ScInN2 [R-3m]; MACE-MPA-0 (machine-learned potential); ΔH_f: -0.82 eV atom⁻¹
MnP2SnSe4S2, nanosheet; DFT-LDA; average nearest-neighbor distance: 2.238 Å; height difference Δz between the highest and lowest atoms: 3.476 Å; lattice constant a: 6.354 Å; b-axis lattice constant: 11.16 Å; average distance from S to the nearest atom: 2.036 Å; average distance from Se to the nearest atom: 2.210 Å
HfGe2 [Cmcm], (001) surface, 9.3 Å film; r2SCAN meta-GGA; workfunction: 4.30 eV
ordered Mo0.5W0.5S2, nanosheet; r2SCAN meta-GGA; calculated widest DOS gap near the Fermi level E_F: 1.756 eV; calculated HOMO-LUMO gap: 1.756 eV
rock-salt lead selenide; r2SCAN+SOC; mean atomic volume: 29.3 Å3/atom [observed: volume 28.45 Å³/atom (120 K, diffraction)]
monoclinic KO3Cl; revTPSS (remark: doubtful: it includes the strain energy of another functional's geometry); ΔH_f: -0.69 eV atom⁻¹ [observed: formation enthalpy -397.73 kJ/mol, or -0.82444 eV/atom (298.15 K)]
Hf4CN3 [R-3m, No. 166]; DFT (PBEsol); lattice constant a: 3.204 Å; lattice constant c: 31.33 Å
ordered Rb0.5Na0.5HO [Pm, No. 6], N dopant on an O site (5-fold site), +1% biaxial strain in the (001) plane (indexed on the ordered cell), 1 in 12; r2SCAN meta-GGA; net μ_spin per cell: 1 Bohr magnetons; largest atomic spin magnetic moment: 0.239 Bohr magnetons
Cd2Zn5O7 [R3m, No. 160], neutral O-site vacancy (site 6 of 7), 42-atom host supercell, chemical potentials taken from the elemental phases; DFT (PBE); E_f: 3.20 eV
ordered Sn0.25Ge0.75Se [P21/m, No. 11], nanosheet, 1-layer; DFT-LDA (remark: doubtful); electron affinity (EA): 3.66 eV
gamma-gallium selenide [R3m, No. 160], nanosheet, 1-layer; rSCAN; ionization potential (IP): 6.12 eV [observed: GaSe (P-6m2): ionisation energy 5.4 eV (ultraviolet photoemission in ultrahigh vacuum)]
K2MgCrF6 [I4/mmm, No. 139]; PET-OMat-S (machine-learned potential); mean atomic volume: 14.4 Å3/atom